First-principles data

WZ gallium monoarsenide by DFT-PBE → θ_D from elastic constants 322.5 K [measured: GaAs (F-43m): Debye temperature = 362 K (273.2 K, calorimetric)]
Pt2TiS2Se4, freestanding sheet, uniaxial strain of -1% parallel to the shortest primitive vector by DFT-r2SCAN → calculated direct band gap 0.854 eV
Sn2Ge3SeTe4 (Cm) by DFT-PBEsol → volume per atom 27.6 Å3/atom
ordered Sn0.5Ge0.5O (Pmc2_1) by SCAN → calculated VBM–CBM gap 0.86 eV
Co2BiTiO6 (R3) by PET-OMat-S (machine-learned potential) (remark: without LO-TO splitting) → maximum zone-center phonon frequency (no LO-TO splitting) 616 cm-1
B3P2As (I-4m2), +1% uniaxial strain along [100] by DFT-r2SCAN → effective mass of electrons 0.32 m₀
potassium tetrachloridoferrate(III) (P2_1/c), antiferromagnetic order between adjacent (010) planes by PBE0 → calculated direct band gap 4.476 eV, largest local magnetic moment (spin contribution) 3.911 μ_B
Ir6ZrCaSi4 (P6/mmm) by DFT-PBE → a 5.500 Å, lattice parameter c 7.415 Å, mass per unit volume 11.94 g cm⁻³, mean nearest-neighbor separation 2.551 Å
NiK2O2 (I4/mmm), -3.6% biaxial strain in (001), no Poisson relaxation by PW91 → softest optical mode frequency at q = 0 (negative if unstable) 87.53 cm-1
TiZrSr2O6 (P4/mmm) by DFT-r2SCAN (remark: doubtful) → hole effective mass (harmonic mean over directions) 1.362 m₀
AgPd2AuSn2 (P3m1) by DFT-PBEsol → calculated VBM–CBM gap 0.00 eV
Fe3O4 (F-43m) by DFT-r2SCAN → volume per atom 10.6 Å3/atom [measured: volume = 10.56 Å³/atom (diffraction)]
W6Ir5Pt (Pmm2), at 5 GPa by DFT-r2SCAN → longest Ir bond length in the first coordination shell 2.804 Å, change in cell volume -1.369 %
Pb2ZrTiO6 (P4mm) by DFT (LDA) → volume per atom 13.0 Å3/atom
Al6Cu2NiMn3 (P2/m), pressure: 1.5 GPa by DFT-PBE → density of states within about 0.4 eV of the Fermi energy 0.458 states/eV per atom, near-E_F spin polarization -17.11 %, largest local magnetic moment (spin contribution) 2.124 μ_B
SbVS4, freestanding sheet by PET-OMat-S (machine-learned potential) → enthalpy of formation -0.49 eV/atom
Ga2GeSiO7 (Cm) by GW (G₀W₀@PBE) → calculated VBM–CBM gap 5.12 eV
TiNb3Li4 (Im-3m), -1% biaxial strain in the (111) plane by DFT-PBEsol (remark: without LO-TO splitting) → maximum zone-center phonon frequency (no LO-TO splitting) 496 cm-1
ordered MoS0.25Se1.75 (P3m1), +1% biaxial strain parallel to (0001) by HSE06@PBE → calculated VBM–CBM gap 1.01 eV
cubic germanium(II) telluride by DFT-PBEsol → volume per atom 25.6 Å3/atom [measured: volume = 26.81 Å³/atom (diffraction)]
GaAl3O6 (R-3) by HSE06@PBE → calculated direct band gap 6.585 eV [measured: GaAl3O6 (alloy, R-3c): band gap = 7.88 eV (film, XPS energy-loss onset)]
ordered Ge0.5Si0.5O2 (Cmmm), +3% biaxial strain in (001), no Poisson relaxation by DFT-PBEsol → total energy per atom referenced to zero strain 22.22 meV/atom, average of the two in-plane principal stresses (tension taken as positive) 13.00 GPa
LaLuAl2O6 (R32), -2.4% biaxial strain in the (0001) plane by rSCAN → effective mass of electrons 1.26 m₀
NiCo5HfGe6 (Cmm2), [100] axis strained uniaxially by +1.5% by DFT-PBEsol → a 5.079 Å, cell parameter along the b axis 8.575 Å, lattice parameter c 7.680 Å, mass per unit volume 9.608 g cm⁻³, mean nearest-neighbor separation 2.423 Å, shortest Ge–neighbor distance in the first coordination shell 2.391 Å
Cu3Au-type Cu3Pt, at the lattice parameters of PtNi3 by DFT-PBE (remark: doubtful) → ⟨v_F⟩ 6.102 10⁵ m/s
AlGa2In3N6 (P3m1) by HSE06@PBE → calculated direct band gap 1.062 eV
AlY2ScN4 (Cmmm) by DFT-r2SCAN (remark: without LO-TO splitting) → maximum zone-center phonon frequency (no LO-TO splitting) 680 cm-1
In2Ga3Sb5 (R3m) by SevenNet-l3i5 (machine-learned potential) → enthalpy of formation -0.11 eV/atom
Ge5Si9 (R3m) by DFT-PBE → volume per atom 21.5 Å3/atom
ordered Mg0.75Cd0.25O (Pm-3m), -0.5% biaxial strain parallel to (111) by DFT-PBE (remark: doubtful) → hole effective mass (harmonic mean over directions) 0.734 m₀
zinc-blende BeS (F-43m), -1% uniaxial strain along [001] by GW (G₀W₀@LDA) → calculated VBM–CBM gap 4.47 eV [measured: unstrained BeS (F-43m): band gap = 5.5 eV]
KCrS2 (R-3m), spins alternating (10-10) planes by WC → largest local magnetic moment (spin contribution) 2.997 μ_B [measured: KCrS2 (R-3m): ordered moment = 3.04 μB (for Cr, by neutron scattering)]